Computed values

compound  symmetry  system  functional  remark  calculated E_gap [eV]  expt.
MoSi₂V₂  #127  -  HSE06  -  0.00  -
Sr4Br7Cl  P-43m  -  PBEsol+D3(BJ)  -  4.06  -
GeLaPt  #109  -  revTPSS  -  0.00  band gap = 0 eV (a metal, no gap)
SSeZr  #186  -  PBEsol  -  0.62  SSeZr (alloy, P-3m1): band gap = 1.32 eV (optical absorption)
AuGa₅  #189  -  HISS+SOC  doubtful: it relaxed to a cell whose proportions differ from the given one's by over 8%  0.00  -
GaPSSe₃  #1  keeping the AlPSSe₃ lattice  HSE06  -  2.61  -
CuTe2  Pnnm  -  HISS  -  0.00  CuTe2 (Pa-3): band gap = 0 eV (a metal, no gap)
Cd₂Pb₂SeTe₃  #160  -  PBEsol0+SOC  -  1.51  -